{"compound": "Co2ZnSi", "space_group": "Cmmm", "method": "HSE06", "volume [Å^3/atom]": 10.8}
{"compound": "ordered AlAs0.4Sb0.6", "space_group": "R-3m", "method": "HSE12", "volume [Å^3/atom]": 21.0}
{"compound": "CaTi2O5", "space_group": "Pmmn", "method": "G0W0+BSE", "binding energy Eb of the lowest-energy direct exciton [eV]": 1.253, "energy of the first bright exciton [eV]": 4.640, "refractive index n at 589 nm with electron-hole interaction": 1.945}
{"compound": "Al2NP", "space_group": "P3m1", "system": "(0001)-plane biaxial strain: +0.5%", "method": "r2SCAN", "remark": "without LO-TO splitting", "maximum zone-center phonon frequency (no LO-TO splitting) [cm^-1]": 753}
{"compound": "NiPt5Fe2", "space_group": "I4/mmm", "method": "PET-OMat-S (machine-learned potential)", "remark": "without LO-TO splitting", "maximum zone-center phonon frequency (no LO-TO splitting) [cm^-1]": 216}
{"compound": "AlPO2S2", "space_group": "P1", "method": "HSE06", "density ρ [g cm⁻³]": 2.174, "average nearest-neighbor distance ⟨dNN⟩ [Å]": 1.732, "lattice parameter a [Å]": 5.195, "b-axis length [Å]": 5.459, "lattice constant c [Å]": 5.486, "average distance from the Al site to its 2 nearest neighbors [Å]": 1.752}
{"compound": "Mg2Sn3S5", "space_group": "R-3m", "method": "PBEsol", "volume [Å^3/atom]": 21.3}
{"compound": "ZrMoN", "space_group": "P31m", "method": "PET-OMat-S (machine-learned potential)", "remark": "without LO-TO splitting", "maximum zone-center phonon frequency (no LO-TO splitting) [cm^-1]": 554}
{"compound": "ordered In0.125Ga0.875Sb", "space_group": "R3m", "method": "PET-OMat-S+D3(BJ) (machine-learned potential)", "softest optical mode frequency at q = 0 (negative if unstable) [cm^-1]": 21.74, "lattice thermal conductivity (κxx + κyy + κzz)/3 at 300 K [W/m-K]": 6.783, "lattice contribution to the thermal conductivity normal to the c axis at 300 K [W/m-K]": 7.610, "lattice thermal conductivity in the c direction at 300 K [W/m-K]": 5.128, "isotropic average of the lattice thermal conductivity tensor at 300 K in the absence of isotopic disorder [W/m-K]": 6.861, "lab value": "In0.125Ga0.875Sb (alloy, F-43m): thermal conductivity 0.08 W/(cm K) (polycrystal, 300 K)"}
{"compound": "ordered Cs0.75Rb0.25AsH", "space_group": "P1", "method": "PBEsol", "remark": "doubtful: it relaxed to a cell whose proportions differ from the given one's by over 8%", "K0 [GPa]": 12}
{"compound": "Hg6Se4TeS", "space_group": "Cm", "method": "AM05", "remark": "doubtful: it includes the strain energy of another functional's geometry", "formation energy from the elements [eV atom⁻¹]": -0.20}
{"compound": "LuInSi2O7", "space_group": "C2", "method": "TM", "remark": "doubtful: it includes the strain energy of another functional's geometry", "excess enthalpy over a mechanical mixture of C2/m In2Si2O7 and C2/m Lu2Si2O7 [meV atom⁻¹]": 4.895}
{"compound": "SrNiTeO6", "space_group": "P312", "system": "(0001)-plane biaxial strain: +3.6%", "method": "WC", "computed Eg^dir [eV]": 1.028}
{"compound": "Co3PtSi8", "space_group": "Pm-3m", "method": "HSE06", "K0 [GPa]": 199}
{"compound": "2H-NbS2", "system": "uniaxial [11-20] strain of +3%, laterally clamped", "method": "HSE06+D3(BJ)", "computed bandgap energy [eV]": 0.00, "lab value": "unstrained NbS2 (P63/mmc): band gap 0 eV (a metal, no gap)"}
{"compound": "6H-CdI2", "space_group": "P3m1", "method": "DD-r2SCANH", "computed Eg^dir [eV]": 4.139, "lab value": "CdI2 (P63mc): smallest direct gap 3.8 eV (at an unstated temperature, by optical reflectivity, on a single crystal)"}